{"compound": "SbInSeTe2", "space_group": "R3m", "method": "LDA", "volume [Å³/atom]": 28.6}
{"compound": "cubic TeZn", "space_group": "F-43m, no. 216", "method": "PBE", "density [g/cm³]": 5.430, "mean distance to the nearest neighbour [Å]": 2.676, "lattice constant a [Å]": 6.180, "mean distance from the Zn site to its 4 nearest neighbours [Å]": 2.676, "observed": "density 5.639 g/cm³ (zincblende), a = 6.1 Å (cubic)"}
{"compound": "cubic F6Rb2Si", "method": "PBE", "lowest optical phonon at the zone centre (negative if imaginary) [cm⁻¹]": 52.89, "mean electronic relative permittivity": 1.878, "long-wavelength refractive index (mean over directions)": 1.370, "birefringence (extraordinary less ordinary index)": 0.000, "observed": "refractive index 1.3534 (at 589 nm)"}
{"compound": "rhombohedral Ga2NP", "space_group": "R-3m, no. 166", "method": "PBEsol", "calculated band gap [eV]": 0.00}
{"compound": "LiMnO2", "space_group": "P-1", "method": "CHGNet 0.3.0 (machine-learned potential)", "volume [Å³/atom]": 9.7, "observed": "LiMnO2 (Pmmn): volume 9.23 Å³/atom (diffraction)"}
{"compound": "triclinic Mn2NiO18V6", "space_group": "P-1, no. 2", "method": "r2SCAN", "largest spin moment on one atom [μB]": 4.380}
{"compound": "orthorhombic As6Ga8PSb", "space_group": "Pmm2, no. 25", "system": "biaxially strained by -1% in the (001) plane", "method": "PET-OMAD-S (machine-learned potential)", "energy relative to the unstrained cell [meV/atom]": 1.411, "mean in-plane stress, positive in tension [GPa]": -1.002}
{"compound": "trigonal ordered W0.5Mo0.5Se2", "space_group": "P3m1, no. 156", "method": "r²SCAN+rVV10", "energy of formation [eV/atom]": -0.42}
{"compound": "tetragonal ordered Cu2Sb0.5As0.5", "space_group": "P4mm, no. 99", "system": "+2% [100] uniaxial strain", "method": "LDA", "calculated band gap [eV]": 0.00}
{"compound": "Al3PAs2", "space_group": "I-4m2", "system": "+3.6% uniaxial strain along [001], other dimensions held", "method": "PBE", "calculated band gap [eV]": 1.43}
{"compound": "orthorhombic CoFeNiPt", "space_group": "Pmmm, no. 47", "system": "sheared by +3% between the [010] and [100] axes", "method": "EAM (force field)", "energy relative to the unstrained cell [meV/atom]": 3.042, "shear stress [GPa]": 2.781}
{"compound": "orthorhombic N2OTi2", "space_group": "Cmc21, no. 36", "system": "sheared by +1.2% between the [100] and [001] axes", "method": "PBE", "mean electron mass [m_e]": 0.95}
{"compound": "tetragonal F3FeK", "space_group": "P4/mmm, no. 123", "method": "r2SCAN", "largest spin moment on one atom [μB]": 3.698, "observed": "F3FeK (perovskite, Pm-3m): ordered moment 4.4 μB (for Fe, neutron diffraction)"}
{"compound": "orthorhombic Ga2InSb3", "space_group": "Imm2, no. 44", "system": "biaxially strained by +1% in the (001) plane", "method": "PBE+D3(BJ)", "energy relative to the unstrained cell [meV/atom]": 1.256, "mean in-plane stress, positive in tension [GPa]": 0.648}
{"compound": "Ce2HfO6", "space_group": "I4/mmm", "method": "PBEsol", "volume [Å³/atom]": 12.2}
{"compound": "trigonal Cd3Se3TeZn", "space_group": "P3m1, no. 156", "method": "PET-OMAD-S (machine-learned potential)", "bulk modulus [GPa]": 50}
{"compound": "tetragonal Ba2NbO6Ti", "space_group": "P4/mmm, no. 123", "method": "PBE", "density of states within about 0.2 eV of the Fermi level [states/eV per atom]": 0.203}
{"compound": "zinc-blende BeSe", "space_group": "F-43m, no. 216", "method": "LDA", "volume [Å³/atom]": 16.4}
{"compound": "HfNbS4", "system": "sheet, uniaxial strain εxx = +2.4%, x ∥ shortest lattice vector", "method": "PBEsol", "calculated band gap [eV]": 0.00}
{"compound": "orthorhombic O6Si2Ti", "space_group": "C222, no. 21", "system": "sheared by +3% between the [001] and [100] axes", "method": "r2SCAN", "calculated smallest direct gap [eV]": 4.596}
{"compound": "SmCo2Al3", "space_group": "P6/mmm", "system": "+1.5% biaxial strain in the (0001) plane", "method": "WC", "remark": "doubtful", "density of states within about 0.2 eV of the Fermi level [states/eV per atom]": 2.281}
{"compound": "Ba2SrTi3O9", "space_group": "Cmmm", "system": "-2% biaxial strain in the (001) plane", "method": "r2SCAN", "lattice constant a [Å]": 5.506, "lattice constant b [Å]": 16.50, "lattice constant c [Å]": 4.027, "density [g/cm³]": 5.900, "mean distance to the nearest neighbour [Å]": 2.113, "shortest distance from Ba to its first shell of neighbours [Å]": 2.752}
{"compound": "monoclinic ordered Sn0.0625Si0.4375Ge0.5", "space_group": "Pm, no. 6", "system": "biaxially strained by +2% in the (100) plane", "method": "HSE06@PBE", "calculated smallest direct gap [eV]": 0.655}
{"compound": "W5MoN6", "space_group": "P-6m2", "system": "at 5 GPa", "method": "RPBE", "density of states within about 0.4 eV of the Fermi level [states/eV per atom]": 0.525}